| formula | symmetry | system | measured | method | result |
|---|---|---|---|---|---|
| gamma-La | - | - | La (Fm-3m): volume = 37.03 Å³/atom (diffraction) | r2SCAN+rVV10 | volume 37.5 Å³/atom |
| Sb2CO5 | Imm2 | - | - | DFT-LDA | formation energy -1.39 eV/atom |
| Zn3HgCd2S6 | P3m1 | - | - | Stillinger-Weber (force field) | bulk modulus 81 GPa |
| tetragonal LaOF | P4/nmm | - | - | HSEsol | calculated smallest direct gap 6.423 eV |
| KCl | - | 2 GPa | KCl (rock salt, Fm-3m) at ambient pressure: band gap = 8.7 eV (mostly low-temperature values) | GW (G0W0 from LDA) | calculated band gap 8.38 eV |
| Cu | - | - | bulk modulus = 137 GPa (fcc, 298 K) | PET-OMat-S (machine-learned potential) | bulk modulus 145 GPa |
| β-Y2Si2O7 | C2/m | - | volume = 12.91 Å³/atom (100 K, diffraction) | DFT (PBE) | volume 13.3 Å³/atom |
| zinc blende AlN | - | -2% uniaxial deformation along [001] | AlN (F-43m): smallest direct gap = 5.93 eV (film, spectroscopic ellipsometry) | GW (G0W0 from PBE) | calculated smallest direct gap 5.393 eV |